CdZrN2 (I41/amd) was studied in DFT (r2SCAN), where its Debye temperature from elastic wave velocities equals 490.7 K.
Within DFT-PBEsol, ThSeF2 (Pmmn) is found to have a K0 of 115 GPa.
BaFe2Sb4O14 (C2/c) was studied in DFT-PBEsol, where its avg. NN distance at the Sb site (4 neighbors) equals 1.921 Å.
La3Cu (Cmcm) was studied in PET-OMat-S (machine-learned potential), where its ΔEf equals -0.09 eV per atom.
Al4AsSb3 (Fmm2) was studied in DFT (r2SCAN), where its mean atomic volume equals 27.7 Å³/atom.
Sc4TiMnPt6 (P-3m1) was studied in PET-OMat-S (machine-learned potential), where its C44 equals 44.02 GPa, its ν_VRH equals 0.283, its longitudinal wave velocity of the polycrystalline aggregate equals 4.473 km s⁻¹, its aggregate shear-wave velocity VS equals 2.462 km s⁻¹ and its Debye temperature from elastic wave velocities equals 316.9 K.
Within PBEsol+D3(BJ), beta-tellurium dioxide is found to have a computed minimum direct band gap of 2.236 eV. In the lab, it shows an optical gap of 3.7 eV (optical absorption).
Hf2TiIrO8 (C2/m) (-1.5% biaxial strain in the (001) plane) was studied in DFT-PBEsol, where its net spin moment equals 0.08 μB per atom.
PdNi5 (P-62m) (on the lattice of MnNi5) was studied in PET-OMat-S (machine-learned potential), where its K0 equals 238 GPa.
Within DFT (r2SCAN), ZrTa2Si2 (P4/mbm) is found to have a mean atomic volume of 16.5 Å³/atom.
Within hybrid DFT (HSE06), Li2Ge2Se3 (C2/m) is found to have a computed electronic band gap of 1.25 eV.
Within SG4, La2Zr2S7 (Fd-3m) is found to have an electron band mass of 0.32 m₀.